Computed values

MACE-MPA-0 (machine-learned potential) run on Ga₂Mn₆Si₃Sn [Cmmm, no. 65] finished: bulk modulus = 108 GPa
r2SCAN run on α-P₂Zn, uniaxial strain ∥ [001]: -2.25% finished: lowest optical phonon at the zone centre (negative if imaginary) = 60.00 cm⁻¹, mean electronic relative permittivity = 9.066, long-wavelength refractive index (mean over directions) = 3.011 [experimental value: unstrained P2Zn (P41212): refractive index = 3.115 (single crystal, at 632.8 nm, along c, 293 K)]
LDA run on SbSe₅ [P2/m, no. 10] (remark: doubtful: it includes the strain energy of another functional's geometry) finished: formation energy = -0.02 eV/atom
WC run on N₄SnY₂Zn [Pm, no. 6] (remark: doubtful: it includes the strain energy of another functional's geometry) finished: formation energy = -0.76 eV/atom